Calculated properties

Ru3Ir [Pmm2], +1.5% biaxial strain in the (001) plane
functional: GGA-PBEsol
remark: doubtful
average Fermi velocity: 5.206 10⁵ m/s

1T-CrSe2
functional: HSE
computed VBM–CBM gap: 0.00 eV
expt.: CrSe2 (1H (trigonal prismatic) monolayer, P63/mmc): band gap = 0.75 eV (monolayer, film, nanostructure, scanning tunneling spectroscopy)

Mg2SiO4 [I4/mmm]
functional: GGA-PBE
ΔH_f: -2.46 eV atom⁻¹
expt.: Mg2SiO4 (Pnma): formation enthalpy = -2179.4 kJ/mol (298 K)

SrO [Fm-3m], on the lattice of BaO
functional: DFT-LDA
electron effective mass m*: 0.30 m_e
expt.: unstrained SrO (phase not stated): electron mass = 0.54 m_e (600 to 700 K, Hall mobility)